DFT results

With DFT-LDA, we obtain for CrSiO3 (Pmma) (spins up-up-down) (remark: doubtful: it relaxed to a cell whose proportions differ from the given one's by over 8%) a magnetization M of 0.27 μ_B/atom.
Calculations on Fe5Ir (Cmmm) (at 5 GPa) with DFT (PBEsol) yield a magnetization M of 2.10 μ_B/atom.
Calculations on intermetallic Ta3Co2Mo4 (P-3m1, no. 164) (in the unit cell of Ta3W2Mo4) with optPBE-vdW yield a magnetization M of 0.40 μ_B/atom.
With BLYP, we obtain for Heusler AlCo2Ta ((001) in-plane biaxial strain of +0.5%) (remark: doubtful: the smearing may have much effect on the result) a magnetization M of 0.50 μ_B/atom. When unstrained AlCo2Ta (L2_1, Fm-3m) is measured, the saturation moment per atom is 0.375 μB.
With vdW-DF-cx, we obtain for intermetallic UPd5Al2 (I4/mmm, no. 139) ((110) in-plane biaxial strain of +2.25%) a magnetization M of 0.27 μ_B/atom.
Calculations on manganese iron silicide (MnFe2Si) (Fm-3m, no. 225) ((001)-plane biaxial strain: +3%, cell clamped out of plane) with DFT (PBEsol) yield a magnetization M of 0.75 μ_B/atom. As measured, unstrained MnFe2Si (Fm-3m) has a saturation moment per atom of 0.625 μB (isothermal magnetization at 100 K).
Calculations on lead manganese oxide (Pb2MnO3) (P-3m1, no. 164) (in the unit cell of Ba2MnO3) with r2SCAN meta-GGA yield a magnetization M of 0.83 μ_B/atom.
Calculations on intermetallic Fe9Al2Ga (C2/m, no. 12) (ordered, space group C2/m) with DFT (PBEsol) yield a magnetization M of 1.45 μ_B/atom.
With DFT (PBEsol), we obtain for NiSr3As2O9 (P-3m1, no. 164) (in the unit cell of Sr3NiSb2O9) a magnetization M of 0.14 μ_B/atom.
Calculations on H2V2O5 (C2/m, no. 12) ((001) in-plane biaxial strain of -2.4%) with DFT (PBEsol) yield a magnetization M of 0.20 μ_B/atom.
Calculations on manganese hafnium antimonide (MnHfSb2) (P-3m1, no. 164) with SCAN yield a magnetization M of 1.06 μ_B/atom.
Calculations on ordered VTa0.5Nb0.5O4 (Pnc2, no. 30) (pressurized to 12 GPa) with r2SCAN meta-GGA yield a magnetization M of 0.33 μ_B/atom.